compound & symmetry & system & observed & method & remark & result \\
\hline
MgPd2Pt & P4/mmm, #123 & ε_biax = +2% in the (001) plane, all other strains zero & - & DFT-PBEsol & - & electronic density of states near the Fermi level (within about 0.2 eV) 1.020 states/eV per atom; average Fermi velocity 3.581 10⁵ m/s; E_strained − E_unstrained 12.25 meV per atom; ⟨σ∥⟩ (tension positive) 6.195 GPa \\
V6CoPd & Pm-3 & - & - & DFT-PBEsol & - & electronic density of states near the Fermi level (within about 0.2 eV) 1.270 states/eV per atom; modulus of rigidity (Hill average) 101.6 GPa; polycrystalline Young's modulus (Hill) 264.5 GPa; c11 403.8 GPa; c12 131.4 GPa; c44 83.38 GPa \\
IrLaSr2Y & P4/mmm, #123 & - & - & AM05 & - & electronic density of states near the Fermi level (within about 0.2 eV) 1.019 states/eV per atom \\
Ti2CO & R3m & - & - & LDA+U & - & electronic density of states near the Fermi level (within about 0.2 eV) 0.178 states/eV per atom; average Fermi velocity 2.728 10⁵ m/s \\
Ag3Pt2Y & Imm2, #44 & - & - & DFT (LDA) & - & electronic density of states near the Fermi level (within about 0.2 eV) 0.277 states/eV per atom \\
Ta2TiW3 & P4/mmm, #123 & - & - & LDA (VWN) & - & electronic density of states near the Fermi level (within about 0.2 eV) 1.060 states/eV per atom \\
Ti6O & P-31m & -2% biaxial strain in the (11-20) plane & - & DFT-r2SCAN & - & electronic density of states near the Fermi level (within about 0.2 eV) 0.688 states/eV per atom; E_strained − E_unstrained 9.811 meV per atom; ⟨σ∥⟩ (tension positive) -5.347 GPa \\
HfV3P2 & I4mm & +1.5% biaxial strain in the (110) plane, other dimensions held & - & MS-B86bl & - & electronic density of states near the Fermi level (within about 0.2 eV) 0.737 states/eV per atom; E_strained − E_unstrained 8.812 meV per atom; ⟨σ∥⟩ (tension positive) 6.783 GPa \\
NbV4W & F-43m, #216 & - & - & LAK & - & electronic density of states near the Fermi level (within about 0.2 eV) 0.378 states/eV per atom \\
HfMgSc2 & P4/mmm, #123 & - & - & WC & - & electronic density of states near the Fermi level (within about 0.2 eV) 1.086 states/eV per atom; average Fermi velocity 2.149 10⁵ m/s \\
Au2Ba2Zn & Immm, #71 & lattice fixed to that of Ba2Rh2Zn & - & HSE03 & - & electronic density of states near the Fermi level (within about 0.2 eV) 0.473 states/eV per atom \\
Se4Sn2TaTe2 & C2/m, #12 & +1% equibiaxial strain in (001) & - & optB86b-vdW & - & electronic density of states near the Fermi level (within about 0.2 eV) 0.504 states/eV per atom \\
MnRh & Pm-3m, #221 & lattice fixed to that of RhGa & unstrained MnRh (tetragonal CuAu (L1_0) type, P4/mmm): ordered moment 2.3 μB (for Mn, 77 K, neutron diffraction) & DFT-PBEsol & - & electronic density of states near the Fermi level (within about 0.2 eV) 0.770 states/eV per atom; average Fermi velocity 4.094 10⁵ m/s; spin polarisation near the Fermi level 77.28 %; largest local spin magnetic moment μ_spin 3.442 Bohr magnetons \\
PbSiSn & Imm2, #44 & - & - & HSE12s & - & electronic density of states near the Fermi level (within about 0.2 eV) 0.101 states/eV per atom \\
CNbSiTi & P-6m2, #187 & lattice fixed to that of TiNbGaC & - & LDA (VWN) & - & electronic density of states near the Fermi level (within about 0.2 eV) 0.500 states/eV per atom \\
Rh3Al5 & Cmm2 & - & - & DFT (LDA) & - & electronic density of states near the Fermi level (within about 0.2 eV) 0.414 states/eV per atom \\
CdSc3Zn2 & P4/mmm, #123 & lattice fixed to that of Sc3Zn2In & - & DFT-PBEsol & - & electronic density of states near the Fermi level (within about 0.2 eV) 0.973 states/eV per atom; directionally averaged bare plasma frequency 3.509 eV; intraband plasma energy for polarisation parallel to the basal plane 3.572 eV; free-carrier plasma energy in the c direction 3.379 eV; ρ × λ (directional average) 13.00 10⁻¹⁶ Ω m²; ρ0λ within the basal plane 12.80 10⁻¹⁶ Ω m² \\
Rh (rhodium) & P63/mmc, #194 & - & - & r2SCAN+SOC & - & electronic density of states near the Fermi level (within about 0.2 eV) 1.411 states/eV per atom; structural energy difference ΔE relative to the fcc phase 22.25 meV per atom \\
AlMn2V & Fm-3m, #225 & - & ordered moment 1.5 μB (for Mn, give or take 0.3, by neutron diffraction) & AM05 & doubtful & electronic density of states near the Fermi level (within about 0.2 eV) 0.742 states/eV per atom; average Fermi velocity 2.177 10⁵ m/s; spin polarisation near the Fermi level -88.82 %; largest local spin magnetic moment μ_spin 1.293 Bohr magnetons \\
Cd2La3 & I4/mmm, #139 & - & - & DFT-HSE06 & - & electronic density of states near the Fermi level (within about 0.2 eV) 1.017 states/eV per atom; modulus of rigidity (Hill average) 20.29 GPa; polycrystalline Young's modulus (Hill) 51.17 GPa; c11 55.27 GPa; c12 30.75 GPa; c13 27.44 GPa \\
Ca2HgNSb & P4/mmm & - & - & LDA (VWN) & - & electronic density of states near the Fermi level (within about 0.2 eV) 0.285 states/eV per atom \\
NiAl5 & C2/m & - & - & DFT-HSE06 & - & electronic density of states near the Fermi level (within about 0.2 eV) 0.317 states/eV per atom \\
CSi6Sn & P3m1, #156 & - & - & DFT (LDA) & - & electronic density of states near the Fermi level (within about 0.2 eV) 0.175 states/eV per atom \\
CuTe4Zn3 & P-43m, #215 & +2% equibiaxial strain in (110) & - & DFT-PBEsol & doubtful: the k-mesh, or the interpolation on it, may be too coarse & electronic density of states near the Fermi level (within about 0.2 eV) 0.459 states/eV per atom \\